formula & space group & case & functional & remark & result & lab value \\
\hline
Fe4CoMnNi2 & P4/mmm & - & MACE-MPA-0 (machine-learned potential) & - & lowest Γ-point phonon frequency excluding acoustic modes (imaginary reported as negative) -47.44 cm^-1 & - \\
ScPO4 (scandium(III) phosphate) & #82 & - & r2SCAN & - & V/N 21.7 Å³ per atom & ScPO4 (I41/amd): volume 10.50 Å³/atom (diffraction) \\
AuBr (aurous bromide) & #141 & at p = 2 GPa & PBE & doubtful & unit-cell parameter c 9.143 Å & AuBr (I41/amd) at ambient pressure: a = 6.94, c = 9.252 Å (diffraction) \\
VCo3Si8 & #65 & - & MS2 & doubtful: it includes the strain energy of another functional's geometry & E_form -0.12 eV per atom & - \\
ZrS2 (zirconium disulphide) & #141 & - & rSCAN & doubtful: it includes the strain energy of another functional's geometry & relative energy E_rel (reference: P42/nmc structure) -129.4 meV per atom & - \\
SrSnS3 & #62 & +4.5% [100] uniaxial strain & PBE & - & harmonic mean of the directional hole effective masses 0.853 m₀ & - \\
Cs2PdBr6 (cesium palladium(IV) bromide) & #225 & in the unit cell of Cs2PdI6 & PBEsol & - & average distance from each atom to its closest neighbor 2.807 Å; mean first-shell distance at the Br site 2.476 Å & - \\
Ti4CN3 & #12 & -1% biaxial strain parallel to (010) & PBEsol & - & near-Fermi-level density of states (DOS, window half-width ≈ 0.2 eV) 0.367 states/eV per atom & - \\
KScHf2O6 & Amm2 & - & mBJ & doubtful & effective mass of electrons 2.77 m₀ & - \\
Ag3Al5 & #123 & - & LDA & - & near-Fermi-level density of states (DOS, window half-width ≈ 0.2 eV) 0.338 states/eV per atom & - \\
MnFe4Co2 & Fmm2 & +1.6% biaxial strain in the (001) plane & PBE & - & magnetic moment 2.05 Bohr magnetons per atom & - \\
LiInCo4Se8 & #216 & - & r2SCAN & without LO-TO splitting & maximum zone-center phonon frequency (no LO-TO splitting) 338 cm^-1 & - \\
SiC & P3m1 & +3% biaxial strain in the (10-10) plane & LDA & - & calculated minimum vertical band gap 2.721 eV & unstrained SiC (cubic, F-43m): smallest direct gap 6.0 eV (300 K) \\
PdPtGeSi & #6 & -2.4% [001] uniaxial strain & r2SCAN & - & maximum distance from Ge to its first-shell neighbors 2.923 Å; average Poisson strain 0.836 % & - \\
CaF2 & Fm-3m & +2% biaxial strain in the (001) plane & r2SCAN & without LO-TO splitting & maximum zone-center phonon frequency (no LO-TO splitting) 325 cm^-1 & unstrained CaF2 (fluorite, Fm-3m): highest zone-centre phonon 323 cm⁻¹ (single crystal, 300 K, Raman spectroscopy) \\
Ge9Si5 & #160 & +0.8% biaxial strain parallel to (0001) & PBEsol & - & cell length a 3.976 Å; unit-cell parameter c 67.34 Å; volumetric mass density 4.291 g/cc; average distance from each atom to its closest neighbor 2.408 Å; shortest Si–X distance (X in the first shell) 2.343 Å; maximum distance from Si to its first-shell neighbors 2.423 Å & - \\
InAlPSb & R3m & -1% biaxial strain in the (0001) plane & PBEsol & - & V/N 26.8 Å³ per atom & - \\
HfZrSi2O8 & #3 & - & PBE & - & V/N 11.4 Å³ per atom & - \\
Ag3CuNi2Sn2 & #115 & -0.8% biaxial strain parallel to (001) & PBEsol & - & cell length a 4.143 Å; unit-cell parameter c 7.143 Å; volumetric mass density 10.05 g/cc; average distance from each atom to its closest neighbor 2.707 Å; shortest Sn–X distance (X in the first shell) 2.678 Å; maximum distance from Sn to its first-shell neighbors 3.404 Å & - \\
lacunar spinel Mo4AlS8 & #216 & - & MACE-MPA-0 (machine-learned potential) & - & V/N 18.1 Å³ per atom & volume 17.65 Å³/atom (diffraction) \\
CoCuSb6 & #31 & +1.5% [010] uniaxial strain & PBE+D3(BJ) & - & maximum distance from Co to its first-shell neighbors 2.693 Å; average Poisson strain -0.717 % & - \\
O3-NaCrO2 & R-3m & - & LDA & not the ground state & largest on-site spin moment 3.030 μB & - \\
bcc Fe & Im-3m & - & SCAN & - & magnetic moment 2.57 Bohr magnetons per atom & saturation moment per atom 2.22 μB (magnetization) \\
cubic perovskite strontium titanium trioxide & - & -3% biaxial strain parallel to (001) & MACE-MPA-0 (machine-learned potential) & - & energy difference ΔE with respect to the unstrained lattice 26.57 meV per atom; average in-plane stress (σ_xx + σ_yy)/2 (tensile > 0) -12.30 GPa & - \\